Simulation summary

Experimentally, Mn2CoGe (F-43m) has a saturation moment per atom of 0.7475 μB (polycrystal, 5 K, SQUID). At the PBEsol level, Mn2CoGe [F-43m] (remark: doubtful) shows a net magnetic moment μ of 0.8 μB/atom.
According to EV93, ScSbNi$_2$O$_6$ [R3] (-1% biaxial strain parallel to (11$\bar{2}$0)) (remark: not the ground state) has a net magnetic moment μ of 0.4 μB/atom.